TiIrRhIn (space group I-4m2, tetragonal), +1% isotropic strain within the (001) plane
functional: SCAN+rVV10
density of states within about 0.2 eV of the Fermi level: 0.272 states/eV per atom
mean Fermi velocity: 6.602 10⁵ m/s
energy relative to the unstrained cell: 2.411 meV/atom
mean in-plane stress, positive in tension: 3.026 GPa

cubic Ni4N, -1.2% isotropic strain within the (001) plane
functional: LDA
net magnetic moment: 0.27 μB/atom

ScCuAu3Sn (space group R3m, rhombohedral)
functional: r²SCAN
formation energy: -0.27 eV/atom

Co2GaAl (space group P4/mmm, tetragonal)
functional: GGA-PBEsol
resistivity times mean free path, ρλ (in the basal plane): 14.24 10⁻¹⁶ Ω m²
resistivity times mean free path, ρλ (along c): 18.43 10⁻¹⁶ Ω m²

MoCo3 (space group Pmmn, orthorhombic)
functional: GGA-PBEsol
volume: 11.1 Å³/atom
experiment: MoCo3 (P63/mmc): volume = 11.69 Å³/atom (diffraction)

NbTi3C2 (space group Pm)
functional: PET-OMat-S (machine-learned potential)
bulk modulus: 154 GPa

SrTiN2 (space group I-42d, tetragonal)
functional: PET-OMat-S (machine-learned potential)
volume: 16.0 Å³/atom

Pd2Ni (space group I4/mmm, tetragonal), [001] axis strained uniaxially by +3%
functional: r²SCAN
density of states within about 0.2 eV of the Fermi level: 0.935 states/eV per atom
mean Fermi velocity: 3.936 10⁵ m/s
spin polarisation near the Fermi level: -69.15 %
largest spin moment on one atom: 1.057 μB
energy relative to the unstrained cell: 4.332 meV/atom
uniaxial stress, positive in tension: 3.086 GPa

KScIn2I5Cl (space group P1, triclinic)
functional: PET-MAD-S 1.6 (machine-learned potential)
lowest optical phonon at the zone centre (negative if imaginary): 23.49 cm⁻¹

NiSi2 (space group Pnnm, orthorhombic)
functional: MS-PBEl
formation energy: -0.16 eV/atom
experiment: NiSi2 (Fm-3m): formation enthalpy = -85.8 kJ/mol

Ca6TiS8 (space group Fm-3m)
functional: PET-OMat-S (machine-learned potential)
bulk modulus: 52 GPa

HfCoP (space group P-6m2)
functional: MACE-MPA-0 (machine-learned potential)
shear modulus (Hill average): 86.30 GPa
Young's modulus (Hill average): 221.2 GPa
elastic constant C11: 285.0 GPa
elastic constant C12: 130.6 GPa
elastic constant C13: 113.2 GPa
elastic constant C33: 244.6 GPa

NaScPb2O6 (space group R3, rhombohedral), +0.5% isotropic strain within the (10-10) plane
functional: HSE
calculated band gap: 1.97 eV

PtB3 (space group P-6m2)
functional: GGA-PBEsol
density of states within about 0.2 eV of the Fermi level: 0.298 states/eV per atom
mean Fermi velocity: 5.919 10⁵ m/s
Drude plasma energy (mean over directions): 6.256 eV
Drude plasma energy (in the basal plane): 4.841 eV
Drude plasma energy (along c): 8.398 eV
resistivity times mean free path, ρλ (mean over directions): 9.037 10⁻¹⁶ Ω m²

Ga7AlTe8 (space group P3m1, trigonal)
functional: rVV10
remark: without LO-TO splitting
highest zone-center phonon frequency: 367 cm-1

MgY2Ni2 (space group Immm, orthorhombic), at 1.5 gigapascals
functional: HSE
volume: 19.5 Å³/atom

MgTa3B8 (space group P6/mmm)
functional: BLYP
density of states within about 0.4 eV of the Fermi level: 0.291 states/eV per atom

MoTa2W3 (space group Cmm2, orthorhombic)
functional: LDA
density of states within about 0.2 eV of the Fermi level: 0.498 states/eV per atom

Nb2VMo (space group Fm-3m, cubic)
functional: AM05+SOC
density of states within about 0.2 eV of the Fermi level: 1.276 states/eV per atom

ZnTeO4 (space group P2/c), at 4 GPa
functional: GGA-PBEsol
calculated smallest direct gap: 1.167 eV

MgY2ZrN4 (space group I-42m, tetragonal)
functional: HSE
bulk modulus: 121 GPa

NiCu2 (space group P-3m1, trigonal), under uniaxial strain of +2.25% in the [11-20] direction, other dimensions fixed
functional: r²SCAN
remark: without LO-TO splitting
highest zone-center phonon frequency: 255 cm-1

FeNi2ZnN (space group P4/mmm, tetragonal)
functional: OFR2
density of states within about 0.2 eV of the Fermi level: 0.699 states/eV per atom
spin polarisation near the Fermi level: -4.67 %
largest spin moment on one atom: 2.015 μB

CoNi3Al2 (space group P2/m, monoclinic)
functional: GGA-PBEsol
formation energy: -0.41 eV/atom